Formula, Symmetry, experimental value, Method, Incompressibility [GPa]
FeSeS, P213, -, r²SCAN+rVV10, 144
BeGa2GeN4, No. 121, -, r²SCAN+rVV10, 203
r-BS, R-3m, "bulk modulus 42.2 GPa (rhombohedral r-BS, powder, 300 K, synchrotron X-ray diffraction in diamond anvil cell)", r²SCAN+rVV10, 60
Dy2InGe2, No. 127, -, r2SCAN, 75
Pt3Cu2ZnH2, No. 123, -, PBEsol, 206
Zn3WN4, No. 215, -, r2SCAN, 164
hexagonal perovskite Ba5Ta4O15, -, -, r2SCAN, 127
Ag2ZnTiTe4, No. 121, -, r2SCAN, 46
NaMg4Ag3Sb4, No. 215, -, r²SCAN+rVV10, 55
Ta8MoGa2Sn, No. 66, -, r2SCAN, 194
CsAlTiO4, No. 216, -, r2SCAN, 97
Bi2FeCrO6, R3, -, r²SCAN+U, 125
B3 magnesium telluride, -, -, r2SCAN, 37
K2HfTe2Cl, No. 164, -, PBEsol, 32
BAs3O6, P21, -, r2SCAN, 11
V4CrC4, No. 87, -, r2SCAN, 224